When a sheet of WS2 (P63/mmc) (5 layers) is calculated with HSE06@PBE, the ionization potential is 5.24 eV. When WS2 (R3m) is measured, the ionisation energy is 5.74 eV (film, 1 layer).
We ran PBE0 on Al<sub>2</sub>AsIn<sub>10</sub>PSb<sub>10</sub> (P1, No. 1) (remark: doubtful: it includes the strain energy of another functional's geometry) and found that its alloy formation enthalpy from the Cm parent compounds In<sub>5</sub>AlPSb<sub>5</sub> and In<sub>5</sub>AlAsSb<sub>5</sub> is -0.116 meV per atom.
When D022 TiAl3 (I4/mmm) is calculated with PBE, the density of states within about 0.4 eV of the Fermi energy is 0.442 states/eV per atom.
We ran PBE+D3(BJ) on Br<sub>3</sub>Cd<sub>3</sub>Cl<sub>5</sub>Hg (Cm, No. 8) and found that its cell volume per atom is 26.8 Å3/atom.
We ran HSE06@PBE on MgO<sub>3</sub>Zn<sub>2</sub>(010) surface (Imm2, No. 44) (thickness t = 19.4 Å) and found that its calculated minimum direct energy gap is 3.301 eV. As measured, MgO3Zn2 (alloy, P63mc) has a band gap of 3.99 eV (film, optical transmission).
We ran r2SCAN on a two-dimensional (2D) nanosheet of BiSbSe<sub>3</sub> (remark: doubtful) and found that its EA is 4.92 eV.
When BiS<sub>3</sub>Sb<sub>3</sub>Te<sub>3</sub> (Cm, No. 8) is calculated with PBE+D3(BJ), the cell volume per atom is 27.7 Å3/atom.
When Al<sub>2</sub>C<sub>2</sub>NbTi<sub>3</sub>(11-20) surface (P3m1, No. 156) (thickness t = 7.7 Å) is calculated with PBE, the work function Φ is 3.29 eV.
When N<sub>2</sub>ScY(010) surface (C2/m, No. 12) (thickness t = 8.3 Å) is calculated with PET-MAD-S 1.6 (machine-learned potential), the specific surface energy is 2.54 J/m².
We ran LDA on the (001) surface of rock-salt ScN (Fm-3m) (6.8 Å film) and found that its calculated E<sub>g</sub> is 0.00 eV. In the lab, bulk ScN (rock salt, Fm-3m) shows a band gap of 1.2 eV (ARPES).
We ran PBEsol on Sn substituting for Sb in Sc6FeSb2 (P-62m) (1 in 6) and found that its lattice parameter along the a axis is 7.561 Å, its cell parameter along the c axis is 3.847 Å, its ⟨d⟩ from the doped site to its 9 NNs is 3.006 Å and its ΔV/V (per-atom volumes) is 0.198 %.
We ran PBE on Mo<sub>2</sub>NbW<sub>2</sub> (C2/m, No. 12) and found that its minimum interatomic distance is 2.733 Å.
We ran r2SCAN on the (010) surface of Sc4AlN5 (Immm) (6.6 Å film) and found that its specific surface energy is 1.28 J/m².
We ran r2SCAN on N incorporated on the O sublattice (NO) in calcite-type BInO<sub>3</sub> (with 16.7% nitrogen) and found that its lattice parameter along the a axis is 4.895 Å, its cell parameter along the c axis is 15.66 Å, its average distance from the impurity site to its closest neighbour is 1.455 Å and its ΔV/V (per-atom volumes) is 2.451 %.
We ran r2SCAN on Sc5Ta5Ge6 (Pm) and found that its formation enthalpy is -0.59 eV/atom.
We ran WC on MoP(11-20) surface (P-6m2, No. 187) (thickness t = 9.6 Å) (remark: doubtful: it includes the strain energy of another functional's geometry) and found that its specific surface energy is 2.68 J/m².
When a neutral vacancy on the Mg sublattice (VMg) (site 4 of 5) in Mg<sub>5</sub>O<sub>6</sub>Zn (Cm, No. 8) (pure-element reservoirs, 36-atom supercell) is calculated with PBEsol, the formation enthalpy is 8.17 eV.
When HfMoN<sub>2</sub> (P-6, No. 174) is calculated with PBEsol (remark: doubtful: it includes the strain energy of another functional's geometry), the formation enthalpy is -1.22 eV/atom.
We ran LDA on SiGe3O8 (P3m1) (remark: doubtful: it includes the strain energy of another functional's geometry) and found that its alloy formation enthalpy from the P63/mmc parent compounds SiO<sub>2</sub> and GeO<sub>2</sub> is 9.467 meV per atom.
We ran r2SCAN on AgAl<sub>3</sub>(11-20) surface (P-6m2, No. 187) (thickness t = 10.1 Å) and found that its specific surface energy is 0.99 J/m².
We ran GLLB-SC on a neutral Se-on-Pb antisite in Pb2SSe (R-3m) (28-atom cell) and found that its calculated widest DOS gap near the Fermi level E<sub>F</sub> is 1.168 eV and its calculated HOMO-LUMO gap is 1.168 eV. As measured, undoped PbS0.5Se0.5 (alloy, Fm-3m) has a band gap of 0.33 eV (300 K).
We ran r2SCAN+D4 on Ba<sub>2</sub>Cu<sub>3</sub>LuO<sub>6</sub>(101) surface (P4/mmm, No. 123) (thickness t = 3.6 Å) and found that its work function Φ is 3.86 eV.
We ran r2SCAN+D3(BJ) on the (10-10) surface of In6SbAs2P3 (P31m) (19.5 Å film) and found that its specific surface energy is 0.65 J/m².
We ran PBEsol on GaInO<sub>6</sub>Sc<sub>2</sub> (P-3m1, No. 164) and found that its θ<sub>D</sub>^el is 431.9 K.
We ran TPSS on Al<sub>8</sub>CoCu<sub>2</sub>Ru (I4/mmm, No. 139) (remark: doubtful: it includes the strain energy of another functional's geometry) and found that its alloy formation enthalpy from the P4/mmm parent compounds RuCuAl<sub>4</sub> and CoCuAl<sub>4</sub> is 7.754 meV per atom.
When a two-dimensional (2D) nanosheet of C (R-3m, No. 166) (5-layer-thick film) is calculated with LDA, the work function Φ is 4.64 eV. In the lab, C (graphene, P63/mmc) shows a work function of 4.5 eV (monolayer, UPS).
When a neutral H interstitial in calcite-type GaBO3 (R-3c) (40-atom cell) is calculated with r2SCAN, the maximum change in position of a host atom is 0.154 Å.
When PbSnTe<sub>2</sub>(11-20) surface (R-3m, No. 166) (thickness t = 9.0 Å) is calculated with PBE, the ionization potential is 4.71 eV.
When rock-salt CSi (Fm-3m, No. 225) is calculated with LDA, the formation enthalpy is 0.42 eV/atom. In the lab, CSi (phase not stated) shows a formation enthalpy of -65.3 kJ/mol (298 K).
We ran PBEsol on a (11-20)-oriented slab of AlB<sub>2</sub> (ca. 8 Å thick, outermost aluminum exchanged for magnesium) and found that its density of states within about 0.2 eV of the Fermi energy is 0.206 states/eV per atom.
We ran PET-OMat-S (machine-learned potential) on the (11-20) surface of alpha-NaFeO2 (R-3m) (4.6 Å film) (remark: not the ground state) and found that its specific surface energy is 1.23 J/m².
When a neutral vacancy on the Co sublattice (v<sub>Co</sub>) (next to 8 Si) in Co<sub>3</sub>Si<sub>4</sub>V<sub>2</sub> (P-3m1, No. 164) (pure-element reservoirs, 36-atom supercell) is calculated with r2SCAN (remark: doubtful: it includes the strain energy of another functional's geometry), the formation enthalpy is 2.69 eV.